Task: estimate the r2SCAN meta-GGA result for monoclinic Sr₂LaRhO₆ [P2₁/c, No. 14] (remark: has imaginary modes; may be too low, without LO-TO splitting).
Answer: high-frequency edge of the phonon DOS 689 cm^-1

Q: What does r2SCAN + spin-orbit coupling give for p-type conduction in ReO3-type scandium fluoride?
A: The thermopower S with 1e+18 carriers/cm³ at 900 K is 914 μV/K, the thermopower S with 1e+19 carriers/cm³ at 900 K is 716 μV/K, the thermopower S with 1e+20 carriers/cm³ at 900 K is 517 μV/K and the thermopower S with 1e+21 carriers/cm³ at 900 K is 319 μV/K.

Q: What does r2SCAN + spin-orbit coupling give for n-type conduction in monoclinic Pd(NO₃)₂ (palladium nitrate) [P2₁/c, No. 14] (remark: The electrons are so heavy that they may hop rather than move in bands, which the calculation assumes)?
A: The thermopower S with 1e+18 carriers/cm³ at 900 K is -842 μV/K, the thermopower S with 1e+19 carriers/cm³ at 900 K is -649 μV/K, the thermopower S with 1e+20 carriers/cm³ at 900 K is -450 μV/K and the thermopower S with 1e+21 carriers/cm³ at 900 K is -249 μV/K.

Task: estimate the HSE06 + spin-orbit coupling result for n-type conduction in monoclinic ScB₃O₆ [C2, No. 5].
Answer: thermopower S with 1e+18 carriers/cm³ at 900 K -756 μV/K, thermopower S with 1e+19 carriers/cm³ at 900 K -558 μV/K, thermopower S with 1e+20 carriers/cm³ at 900 K -360 μV/K and thermopower S with 1e+21 carriers/cm³ at 900 K -167 μV/K

Task: estimate the r2SCAN+rVV10 result for PbFCl-type calcium hydride bromide.
Answer: formation energy per atom -1.55 eV atom⁻¹

Q: What does r2SCAN+rVV10 give for AgAu3S2 [R-3m] (remark: has imaginary modes; without LO-TO splitting)?
A: The highest optical phonon frequency at Γ is 394 cm^-1.

Q: What does r2SCAN meta-GGA give for rock-salt calcium sulfide [Fm3̄m, No. 225] (at a temperature of 600 K)?
A: The lattice component of thermal conductivity (κ_l) is 12 W/m-K, the κ_L (isotopically pure) is 12 W/m-K, the lattice contribution to the thermal conductivity with 100 nm grains is 8.4 W/m-K, the lattice thermal diffusivity (D_lat) is 6.6 mm²/s, the volumetric heat capacity at constant volume is 1.76 MJ/(m³ K) and the heat-capacity-weighted relative anharmonic linewidth (% of phonon frequency) is 1.9.

Q: What does r2SCAN+rVV10 give for CuGaTeSe [Cc] (at 300 K)?
A: The median mean free path of heat-carrying phonons is 140 nm, the median heat-carrier speed is 2.2 km s⁻¹ and the median lifetime of heat-carrying phonons is 58 ps.

Task: estimate the r2SCAN and r2SCAN+rVV10 result for CaBr2·6H2O [P321] (remark: signs depend on the cell's orientation).
Answer: Pockels tensor component r41 (electronic part) 0.00 pm/V and Pockels tensor component r11 (electronic part) -0.14 pm/V

Task: estimate the r2SCAN+U result for monoclinic Rb₂NaMnO₄ [P2₁/m, No. 11] (remark: without LO-TO splitting).
Answer: highest optical phonon frequency at Γ 821 cm^-1

Task: estimate the r2SCAN+rVV10 result for trigonal Zn₅Te₄Se [P3m1, No. 156] (remark: without LO-TO splitting).
Answer: highest optical phonon frequency at Γ 231 cm^-1

Task: estimate the HSE06 + spin-orbit coupling result for n-type conduction in hexagonal RbSnIO₆ [P6₃22, No. 182].
Answer: thermopower S with 1e+18 carriers/cm³ at room temperature -423 μV/K, thermopower S with 1e+19 carriers/cm³ at room temperature -231 μV/K, thermopower S with 1e+20 carriers/cm³ at room temperature -80 μV/K and thermopower S with 1e+21 carriers/cm³ at room temperature -21 μV/K

Q: What does r2SCAN + spin-orbit coupling give for n-type conduction in orthorhombic K₂NaInAs₂ [Ibam, No. 72]?
A: The thermopower S with 1e+18 carriers/cm³ at 600 K is -354 μV/K, the thermopower S with 1e+19 carriers/cm³ at 600 K is -174 μV/K and the thermopower S with 1e+20 carriers/cm³ at 600 K is -94 μV/K.

Q: What does r2SCAN + spin-orbit coupling give for electrons in CdInSbS [R3m] (remark: The undoped crystal's own electrons and holes change the coefficient by 10 μV/K or more up to 10¹⁹ per cm³ at 300 K, up to 10¹⁹ at 600 K and up to 10²⁰ at 900 K, and the second set's often at heavier doping and lower temperature too. Those values, of which some even have their sign reversed, hang on the gap, and on giving electrons and holes the same relaxation time. r2SCAN usually makes a gap too narrow. HSE06 gives these bands a gap of 0.04 eV)?
A: The thermopower S with 1e+18 carriers/cm³ at 900 K is -3 μV/K, the thermopower S with 1e+19 carriers/cm³ at 900 K is -27 μV/K and the thermopower S with 1e+20 carriers/cm³ at 900 K is -86 μV/K.

Q: What does r2SCAN meta-GGA give for CsClO3 [R3m]?
A: The optical dielectric constant is 2.44, the ε_0 − ε_∞ is 2.87, the refraction index is 1.56, the birefringence Δn is 0.102, the reflectance in the transparent region below the gap is 0.048 and the α_e is 7.58 Å³ per formula unit.
Experimentally, it has a refractive index of 1.587 (powder, at 589 nm, in the basal plane, grain immersion in white light).

Q: What does r2SCAN meta-GGA give for rutile magnesium fluoride?
A: The Fröhlich-model mass m* of valence-band holes is 3.2 m_e and the m_e* (Fröhlich model) is 0.54 m_e.